Crystal & Symmetry & Case & Theory & Result & expt. \\
\hline
Mg2SnGeN4 & #7 & Cu atom occupying a Mg lattice site (CuMg) (site 1 of 2), 25% Cu doping & DFT-r2SCAN & net spin moment of the cell 1 μB; largest spin moment on one atom 0.546 μB & - \\
MgSnF6 (magnesium hexafluorostannate) & #148 & (11-20) face, 8.0 Å thick & DFT-HSE06 & ionization potential 11.1 eV & - \\
PtSn4 & #68 & - & DFT-PBEsol & volume 23 Å³/atom & volume = 23.39 Å³/atom (diffraction) \\
PdPt5AlIn & Immm & - & r²SCAN+D3(BJ) & formation energy -0.6 eV/atom & - \\